Simulation summary

With DFT-r2SCAN, we obtain for ordered Zn0.5Cd0.5Te [No. 115] (+1.2% biaxial strain parallel to (001)) an energy relative to the unstrained cell of 1.406 meV/atom and a mean in-plane stress, positive in tension of 0.626 GPa. Calculations on SrAl2Se4 [Cccm] with DFT-PBEsol yield a volume of 26.0 Å³/atom. With DFT-PBE, we obtain for ScGa2AlN4 [No. 156] (+2.4% biaxial strain parallel to (0001)) a strain normal to the (0001) plane of -1.665 %. Calculations on ordered InP0.5As0.5 [No. 156] (P3m1 atomic arrangement with 38% mixed pairs) with DFT-PBEsol yield a volume of 26.8 Å³/atom. Calculations on hexagonal GST124 with rev-vdW-DF2 yield a density of 6.538 g/cm³, a mean distance to the nearest neighbour of 3.014 Å, a lattice constant a of 4.300 Å, a lattice constant c of 39.32 Å and a shortest distance from Ge to another atom of 2.974 Å. Experimentally, it has a density of 6.467 g/cm³ (stable, layered, calculated from lattice parameters) and a = 4.25, c = 41 Å (selected-area electron diffraction). With PET-OMat-S (machine-learned potential), we obtain for Tl2MgZnH6 [No. 225] a shear modulus (Hill average) of 19.89 GPa, a Young's modulus (Hill average) of 51.92 GPa, an elastic constant C11 of 62.69 GPa, an elastic constant C12 of 35.34 GPa and an elastic constant C44 of 25.56 GPa. With DFT-PBEsol, we obtain for CsRbPb2Br6 [No. 123] a formation energy of -1.38 eV/atom. Calculations on CsKAgBiBr6 [F-43m] (+1.5% biaxial strain in the (110) plane) with DFT-PBEsol yield a hole mass (harmonic mean over directions) of 0.340 m_e, an energy relative to the unstrained cell of 1.595 meV/atom and a mean in-plane stress, positive in tension of 0.506 GPa.